DFT results

Formula; Space group; Case; Functional; Remark; Result; observed
LaPt3B; P4mm; -; AM05; -; density of states within about 0.2 eV of the Fermi level 0.131 states/eV per atom; -
CrRh; Pmma; +1.8% shear strain between [010] and [001]; LAK; -; "density of states within about 0.2 eV of the Fermi level 1.043 states/eV per atom; mean Fermi velocity 3.505 10⁵ m/s"; -
Cr3Zn; Cmmm; on the lattice of Cr3Cu; r2SCAN; -; "density of states within about 0.2 eV of the Fermi level 0.547 states/eV per atom; mean Fermi velocity 3.984 10⁵ m/s"; -
Fe3Al; Fm-3m; -1.2% uniaxial strain along [111]; HSE06; doubtful: the cells may be in different spin or electronic states, so their differences needn't come from the stated change; "density of states within about 0.2 eV of the Fermi level 0.476 states/eV per atom; spin polarisation near the Fermi level -51.57 %; largest spin moment on one atom 3.098 μB; energy relative to the unstrained cell -1.405 meV/atom; uniaxial stress, positive in tension -1.224 GPa"; unstrained Fe3Al (Fm-3m): ordered moment 1.5 μB (for Fe)
Sc3Ti2N4; R-3m; constrained to the Sc3Zr2N4 lattice; N12; -; density of states within about 0.2 eV of the Fermi level 0.490 states/eV per atom; -
NbAg3; Pm-3m; -; r2SCAN; -; "density of states within about 0.2 eV of the Fermi level 2.005 states/eV per atom; mean Fermi velocity 1.940 10⁵ m/s"; -
Fe6PtGe; P4/mmm; -; PBEsol; -; "density of states within about 0.2 eV of the Fermi level 0.824 states/eV per atom; spin polarisation near the Fermi level -8.24 %; largest spin moment on one atom 2.279 μB"; -
AgSnAs; C2; constrained to the AuSnAs lattice; SCAN; -; density of states within about 0.2 eV of the Fermi level 0.131 states/eV per atom; -
CaCu4In; F-43m; at 4 GPa; MS1; -; density of states within about 0.2 eV of the Fermi level 0.449 states/eV per atom; -
Sr4Au3Sb; I4/mmm; -; HSE06; -; density of states within about 0.2 eV of the Fermi level 0.464 states/eV per atom; -
ordered In0.5Al0.5BP2; P3m1; (0001) plane strained biaxially by -3%; vdW-DF-C09; -; density of states within about 0.2 eV of the Fermi level 0.196 states/eV per atom; -
Pd6SiSb; P4/mmm; on the lattice of Ni6SiSb; r2SCAN; -; density of states within about 0.2 eV of the Fermi level 0.235 states/eV per atom; -
RhPt5Cu4; P4/mmm; -; HSE06; -; density of states within about 0.2 eV of the Fermi level 0.536 states/eV per atom; -
TiAu2Zn; P4/mmm; constrained to the TiAu2Al lattice; r2SCAN; -; "density of states within about 0.2 eV of the Fermi level 0.501 states/eV per atom; mean Fermi velocity 5.922 10⁵ m/s; spin polarisation near the Fermi level 32.73 %; largest spin moment on one atom 0.901 μB"; -
HfTa2AlC3; R3m; -; PBEsol; -; density of states within about 0.2 eV of the Fermi level 0.523 states/eV per atom; -
TaMn4PtC2; Immm; -; r2SCAN; -; "density of states within about 0.2 eV of the Fermi level 0.547 states/eV per atom; spin polarisation near the Fermi level -10.01 %; largest spin moment on one atom 1.534 μB"; -
La3In4Ge2; C2/m; (001) plane strained biaxially by +3%; PBEsol; -; "density of states within about 0.2 eV of the Fermi level 0.456 states/eV per atom; energy relative to the unstrained cell 22.50 meV/atom; mean in-plane stress, positive in tension 4.113 GPa"; -
Sc3CoZn2; P4/mmm; -; PBEsol; doubtful; "density of states within about 0.2 eV of the Fermi level 0.721 states/eV per atom; largest spin moment on one atom 0.634 μB"; -
Ti3S4Te2; P-3m1; -2.25% biaxial strain in the (0001) plane, other dimensions held; rev-vdW-DF2; -; "density of states within about 0.2 eV of the Fermi level 0.428 states/eV per atom; energy relative to the unstrained cell 11.37 meV/atom; mean in-plane stress, positive in tension -3.597 GPa"; -
MnCoCdSi; P4mm; -; revTPSS; -; "density of states within about 0.2 eV of the Fermi level 0.380 states/eV per atom; mean Fermi velocity 4.346 10⁵ m/s; spin polarisation near the Fermi level -2.40 %; largest spin moment on one atom 2.514 μB"; -
NdIrSb; I41md; -; PBEsol; -; "density of states within about 0.2 eV of the Fermi level 2.063 states/eV per atom; spin polarisation near the Fermi level 78.15 %; largest spin moment on one atom 2.995 μB"; -
PbSn2HgS4; P2/m; -; SCAN+rVV10; -; density of states within about 0.2 eV of the Fermi level 0.188 states/eV per atom; -
NiPd2CuSn4; C2/m; -; HSE06; -; density of states within about 0.2 eV of the Fermi level 0.318 states/eV per atom; -
L12 NbCo3; Pm-3m; +1.6% uniaxial strain along [001], other dimensions held; r2SCAN; -; "density of states within about 0.2 eV of the Fermi level 0.789 states/eV per atom; mean Fermi velocity 2.873 10⁵ m/s; energy relative to the unstrained cell 3.335 meV/atom; uniaxial stress, positive in tension 6.109 GPa"; -